First-principles data

Within r2SCAN+SOC, Ta8Pb (space group I4/mmm) is found to have a volume per atom of 18.7 Å³/atom. Within r2SCAN meta-GGA, IrBi2 (space group C2/m) is found to have a volume per atom of 26.5 Å³/atom. Within MACE-MPA-0 (machine-learned potential), Au4Ag4Pb (space group I4/mmm) is found to have a volume per atom of 19.2 Å³/atom. Within DFT-LDA, trigonal CaMg<sub>5</sub>As<sub>4</sub> (space group P-3m1, #164) is found to have a volume per atom of 21.3 Å³/atom. Within r2SCAN meta-GGA, SrAs2Se3S (space group P1) (P1 order with 36% unlike pairs) is found to have a volume per atom of 29.2 Å³/atom. orthorhombic TaNb<sub>3</sub>O<sub>8</sub>F<sub>4</sub> (space group Pmm2, #25) was studied in PET-MAD-S 1.6 (machine-learned potential), where its volume per atom equals 15.2 Å³/atom. Within GGA-PBEsol, orthorhombic scandium disilicide (space group Cmcm, #63) is found to have a volume per atom of 16.2 Å³/atom. As measured, ScSi2 (P6/mmm) has a volume of 15.02 Å³/atom (diffraction). monoclinic In<sub>5</sub>P<sub>2</sub>Bi<sub>2</sub>Sb (space group C2, #5) (-0.75% biaxial strain parallel to (001)) was studied in SG4, where its volume per atom equals 31.3 Å³/atom. orthorhombic Sc<sub>4</sub>In<sub>3</sub>Se (space group Cmmm, #65) was studied in GGA-PBEsol, where its volume per atom equals 22.9 Å³/atom. Within MS-B86bl, tetragonal Nb<sub>3</sub>Cu<sub>4</sub> (space group I4/mmm, #139) is found to have a volume per atom of 14.5 Å³/atom. Within r2SCAN meta-GGA, HfWTi2Si4 (space group Pmm2) (at 12 GPa) is found to have a volume per atom of 14.4 Å³/atom. cubic Fr<sub>2</sub>AgCl<sub>6</sub> (space group Fm-3m, #225) (external pressure of 3 GPa) was studied in PET-MAD-S 1.6 (machine-learned potential), where its volume per atom equals 27.4 Å³/atom. Within GGA-PBEsol, rhombohedral VZrCN (space group R3m, #160) (-0.5% strain applied along the [0001] axis) is found to have a volume per atom of 10.4 Å³/atom. In5Ga3As5Sb3 (space group R3m) was studied in PET-OMAD-S (machine-learned potential), where its volume per atom equals 28.5 Å³/atom. Within MACE-MPA-0 (machine-learned potential), monoclinic Ta<sub>2</sub>WMo<sub>6</sub> (space group C2/m, #12) (-1% strain applied along the [001] axis) is found to have a volume per atom of 16.2 Å³/atom. Within GGA-PBEsol, rhombohedral Al<sub>2</sub>AsSb (space group R3m, #160) is found to have a volume per atom of 26.0 Å³/atom.